Simulation summary

| Formula | Space group | Case | measured | Functional | Remark | Calculated E_g (direct) [eV] |
|---|---|---|---|---|---|---|
| fluorite-type BaBr2 | - | - | - | HSE06@PBE | - | 5.817 |
| SiSe2 | #5 | -2% (001) biaxial strain | - | DFT-PBE | - | 1.641 |
| CdZnSe2 | #164 | - | CdZnSe2 (alloy, F-43m): band gap 2.1 eV (experimental value quoted from Adachi's 2009 compilation) | DFT-HSE06 | - | 1.903 |
| HfPtSe4 | #10 | - | - | rev-vdW-DF2 | doubtful: the gap is so narrow that the bands may be crossed or inverted | 0.545 |
| TiZr2O6 | #164 | fixed HfZr2O6 cell | - | HSEsol | - | 3.426 |
| matlockite (PbFCl) | - | -1.5% (001) biaxial strain | unstrained PbFCl (P4/nmm): band gap 5.2 eV (single crystal, reflection spectroscopy) | GLLB-SC | - | 6.010 |
| GeSi4C5 | #156 | - | - | PBE0 | - | 4.544 |
| LiAuO | #70 | - | - | DFT-r2SCAN | - | 0.962 |
| ScCu2GaO4 | #12 | - | - | DFT-r2SCAN | - | 1.738 |
| AlB3N4 | #44 | at p = 6 GPa | - | HSE06@PBE | - | 3.696 |
| ilmenite-type ZnSnO3 | #148 | +0.5% (0001) biaxial strain | unstrained ZnSnO3 (R-3): optical gap 3.7 eV (at an unstated temperature, by optical absorption) | DFT-PBEsol | - | 1.427 |
| BaSrSnTiO6 | Pmmm | +1.5% uniaxial strain along [001] | - | GLLB-SC | - | 5.114 |
| Pb2SeTe | #160 | fixed Hg2SeTe cell | unstrained PbSe0.5Te0.5 (alloy, Fm-3m): band gap 0.3 eV (300 K, optical gap) | DFT-HSE06 | - | 0.826 |
| CaSrSn2O6 | Pmm2 | - | - | r2SCAN+rVV10 | - | 2.549 |
| SnSiO4 | #113 | - | - | PBE0@PBE | - | 4.755 |
| LuTaO4 | #13 | +1.5% [100] uniaxial strain | - | HSE06@PBE | - | 6.376 |
| Sn3CdO4 | #99 | fixed Sn3MgO4 cell | - | PBE0@PBE | - | 2.388 |
| beta-Si3N4 | P63/m | -0.75% biaxial strain in the (0001) plane | unstrained Si3N4 (γ, spinel, Fd-3m): band gap 5.05 eV (direct) | PBE+D3 | - | 4.336 |
| SrGa2As2 | #14 | - | - | HSE06@PBE | - | 1.812 |
| 33R-SiC | - | +1.6% [0001] uniaxial strain | unstrained SiC (3C, F-43m): smallest direct gap 6.0 eV (298 K) | DFT-HSE06 | - | 4.110 |
| MnZrO3 | #148 | - | - | mBJ | - | 3.297 |
| PbZnTe2 | P3m1 | on the lattice of PbCdTe2 | - | PBE+D3 | - | 1.232 |
| thortveitite-type In2Ge2O7 | #12 | -1.2% [001] uniaxial strain | unstrained In2Ge2O7 (C2/m): band gap 4.43 eV | HSEsol | - | 3.722 |
| Li2BiSbF12 | #2 | - | - | HSE06@PBE | - | 5.028 |